1. tetragonal Cu₂SiO₄ (space group I4₁/amd): SevenNet-0 (machine-learned potential) atomic volume 11.1 Å³/atom
2. monoclinic Ta₂NbVO₁₀ (space group Pm): DFT (PBEsol) atomic volume 16.4 Å³/atom
3. trigonal Al₃AsSb₂ (space group P3m1): MACE-MPA-0+D3(BJ) (machine-learned potential) atomic volume 26.6 Å³/atom
4. cubic Zn₄SeS₃ (space group P4̄3m): rev-vdW-DF2 atomic volume 20.8 Å³/atom
5. orthorhombic Ti₃Ag (space group Imm2): PET-MAD-S 1.6 (machine-learned potential) atomic volume 17.1 Å³/atom; vs experiment: Ti3Ag (P4/mmm): volume 17.31 Å³/atom (diffraction)
6. monoclinic Sc₂TiSiO₇ (space group Cm): rigid-ion Morse (force field) atomic volume 12.5 Å³/atom
7. cubic Cs₂YAgF₆ (space group Fm3̄m): r2SCAN meta-GGA atomic volume 19.6 Å³/atom
8. triclinic LiAg₃Mg₂C₄O₁₂ (space group P1): SevenNet-l3i5 (machine-learned potential) atomic volume 11.4 Å³/atom
9. tetragonal Li₃PSe₄ (space group I4̄2m): SevenNet-0+D3(BJ) (machine-learned potential) atomic volume 22.1 Å³/atom
10. hexagonal Na3Bi (space group P63/mmc): PET-MAD-S 1.6 (machine-learned potential) atomic volume 29.1 Å³/atom
11. CaCd2P2 (space group P-3m1): DFT (PBEsol) atomic volume 21.7 Å³/atom; vs experiment: volume 22.28 Å³/atom (diffraction)
12. SnSiO4 (space group C2): PBE+D3(BJ) atomic volume 17.3 Å³/atom
13. monoclinic Ta₄Nb₃MoC₆ (space group Pm): PET-OMat-S (machine-learned potential) atomic volume 12.4 Å³/atom
14. orthorhombic Si₃Ge (space group Fmm2): r2SCAN meta-GGA atomic volume 21.9 Å³/atom
15. monoclinic LaAlNb₂O₈ (space group Cm): DFT (PBE) atomic volume 14.9 Å³/atom
16. Be4Se3S (space group P-43m): DFT-LDA atomic volume 15.8 Å³/atom
17. monoclinic Sc₂SiGeO₇ (space group Cm): rigid-ion Morse (force field) atomic volume 12.1 Å³/atom
18. C14 ZrMn2 (space group P63/mmc): PET-OMat-S (machine-learned potential) atomic volume 14.4 Å³/atom
19. tetragonal BaSrHf₂O₆ (space group I4̄2m): DFT (PBEsol) atomic volume 14.0 Å³/atom
20. orthorhombic MgV₂O₆ (space group Amm2): MACE-MPA-0+D3(BJ) (machine-learned potential) atomic volume 15.3 Å³/atom; vs experiment: MgV2O6 (C2/m): volume 11.28 Å³/atom (diffraction)
21. cubic Te (space group Pm3̄m): PET-OMAD-S (machine-learned potential) atomic volume 31.1 Å³/atom; vs experiment: Te (P3121): volume 34.00 Å³/atom (diffraction)
22. PdNi5 (space group C2/m): DFT (PBEsol) atomic volume 11.2 Å³/atom
23. cubic SiGe₇ (space group P4̄3m): Tersoff (force field) atomic volume 22.3 Å³/atom
24. RbNaLi2O2 (space group Pmn21): DFT (PBEsol) atomic volume 15.7 Å³/atom